Q: What does DFT-PBEsol give for ScAlTa2O8 [Imm2]?
A: The heat of formation is -3.1 eV per atom.

Q: What does PET-OMAD-S (machine-learned potential) give for MgPbP2O8 [C2/m]?
A: The bulk modulus is 72 GPa.

Q: What does DFT-PBEsol give for NaCl-type HfC?
A: The average DOS within approximately ±0.4 eV of the Fermi level is 0.145 states/eV per atom, the Voigt–Reuss–Hill shear modulus is 192.7 GPa, the Hill-averaged Young's modulus is 462.1 GPa, the elastic constant C11 is 550.6 GPa, the elastic constant C12 is 108.2 GPa and the elastic constant C44 is 175.8 GPa.
When it is measured, the shear modulus is 193 GPa (B1 NaCl), the Young's modulus is 462 GPa (polycrystal, 298 K, C/Hf 0.967, adjusted to zero porosity), the C11 is 500 GPa (B1 NaCl, 298 K), the C12 is 114 GPa (B1 NaCl, 298 K) and the C44 is 180 GPa (B1 NaCl, 298 K).

Q: What does PET-MAD-S 1.6+D3(BJ) (machine-learned potential) give for GaAlN2 [P-4m2]?
A: The volume is 11 Å³ per atom.

Task: estimate the DFT-PBEsol result for ordered BeZn₁.₅Cd₀.₅SeTe₂ [C2] (remark: doubtful).
Answer: static dielectric constant ε0 11

Task: estimate the r2SCAN+rVV10 result for ordered Mg₀.₄Cd₀.₄Zn₀.₂Te [I4̄m2] (remark: doubtful: it includes the strain energy of another functional's geometry).
Answer: heat of formation -0.7 eV per atom

Task: estimate the r2SCANh result for cubic perovskite CsYbCl3 [Pm-3m].
Answer: theoretical Eg 2.3 eV

Task: estimate the DFT-r2SCAN result for the Mo-Mn-Fe-Al compound MoMnFeAl [P4mm] (under biaxial strain of +3.6% in the (100) plane).
Answer: cell parameter along the c axis 5.985 angstrom, volumetric mass density 7.432 g/cm^3, average nearest-neighbour interatomic distance 2.542 angstrom, shortest Al–neighbor distance in the first coordination shell 2.578 angstrom, maximum distance from Al to its first-shell neighbors 3.039 angstrom and perpendicular strain ε⊥ along the (100) normal -2.119 %

Q: What does vdW-DF3-opt1 give for ordered Cs₁.₅Rb₀.₅CuAs [Pm]?
A: The average electron effective mass is 0.39 mₑ.

Task: estimate the DFT-HSE06 result for the Mn-Fe-Ga compound Mn₄FeGa [C2/m].
Answer: net magnetic moment μ 3.3 μ_B/atom

Task: estimate the SOGGA result for IrPdCuGa [F-43m] (-2% biaxial strain in the (001) plane).
Answer: volume 13 Å³ per atom

Task: estimate the MACE-MPA-0 (machine-learned potential) result for NiCu2Al4 [I4/mmm] (remark: without LO-TO splitting).
Answer: highest phonon wavenumber at q = 0 (without LO–TO splitting) 365 cm^-1

Q: What does SevenNet-l3i5 (machine-learned potential) give for yttrium antimonide (Y₂Sb) [P4/nmm]?
A: The Voigt–Reuss–Hill shear modulus is 21.21 GPa, the Hill-averaged Young's modulus is 57.45 GPa, the elastic constant C11 is 83.92 GPa, the elastic constant C12 is 58.09 GPa, the elastic constant C13 is 47.33 GPa and the elastic constant C33 is 122.6 GPa.

Task: estimate the BEEF-vdW result for HfSnSSe₃ [P3m1].
Answer: average electron effective mass 0.48 mₑ

Q: What does HISS+SOC give for BiTeS [P1]?
A: The theoretical Eg is 0.3 eV.

Task: estimate the rVV10 result for ordered HgSi₀.₇₅Ge₀.₂₅Te [P3m1].
Answer: theoretical Eg 0.0 eV

Task: estimate the SevenNet-l3i5 (machine-learned potential) result for half-Heusler PdYSb (under biaxial strain of -2.4% in the (001) plane).
Answer: volume 24 Å³ per atom

Task: estimate the EAM (force field) result for the Ta-W compound TaW₄ [I4/m].
Answer: minimum optical phonon frequency ω_min at the Γ point (imaginary modes negative) 133.9 cm^-1

Task: estimate the DFT-r2SCAN result for Mg2SnGe2O8 [C2/m].
Answer: theoretical Eg 3.5 eV

Task: estimate the MS-PBEl result for Cs2ZnF5 [P4/mmm] (-2% biaxial strain in the (001) plane).
Answer: volume 23 Å³ per atom

Q: What does MN15-L give for Fr2MoOI5 [I4mm] (remark: not the ground state)?
A: The net magnetic moment μ is 0.1 μ_B/atom.

Task: estimate the SevenNet-l3i5 (machine-learned potential) result for SrBa₅S₂Se₄ [C2/m].
Answer: heat of formation -2.1 eV per atom

Q: What does DFT-r2SCAN give for the Sc-Ni-Al compound ScNi₂Al [P6₃/mmc]?
A: The phonon-limited in-plane resistivity ρab at 300 K is 21.45 μΩ-cm, the c-axis ρe-ph at 300 K is 34.60 μΩ-cm, the e-ph coupling constant is 0.496 and the electron mean free path (EMFP) at 300 K is 4.362 nm.

Q: What does DFT-PBEsol give for TlAgGeBr₆ [P312] (remark: without LO-TO splitting)?
A: The highest phonon wavenumber at q = 0 (without LO–TO splitting) is 202 cm^-1.

Q: What does DFT-r2SCAN give for the Zr-Ga-Bi compound Zr₂GaBi₃ [P4̄m2]?
A: The volumetric mass density is 9.932 g/cm^3, the average nearest-neighbour interatomic distance is 3.000 angstrom, the lattice parameter along the a axis is 4.059 angstrom, the cell parameter along the c axis is 8.922 angstrom and the mean distance between the zirconium site and the 9 closest atoms is 3.087 angstrom.

Q: What does DFT-r2SCAN give for Au2GaAlO4 [Pnnm]?
A: The heat of formation is -1.7 eV per atom.

Task: estimate the SCAN result for aluminum niobium oxide (AlNbO₄) [F4̄3m] (remark: doubtful).
Answer: mh* (harmonic average over directions) 2.163 mₑ

Task: estimate the PET-OMat-S+D3(BJ) (machine-learned potential) result for cesium zinc phosphide (CsZn₄P₃) [R3̄m].
Answer: volume 21 Å³ per atom
In the lab, CsZn4P3 (P4/mmm) shows a volume of 21.56 Å³/atom (200 K, diffraction).

Q: What does DFT-r2SCAN give for calcium manganese iron nitride (Ca₄MnFeN₄) [Cm] (remark: not the ground state; doubtful)?
A: The heat of formation is -0.9 eV per atom.

Task: estimate the r2SCAN+D3(BJ) result for Al₂Ge₄O₁₁ [P1̄].
Answer: heat of formation -2.2 eV per atom

Task: estimate the DFT-r2SCAN result for FeCuBaYO₅ [P4mm] (+2% [001] uniaxial strain, lateral dimensions fixed) (remark: not the ground state).
Answer: average nearest-neighbour interatomic distance 2.072 angstrom, shortest O–neighbor distance in the first coordination shell 1.836 angstrom and maximum distance from O to its first-shell neighbors 2.006 angstrom

Task: estimate the DFT-HSE06 result for strontium gold antimonide (SrAuSb) [P6̄m2].
Answer: minimum optical phonon frequency ω_min at the Γ point (imaginary modes negative) 38.12 cm^-1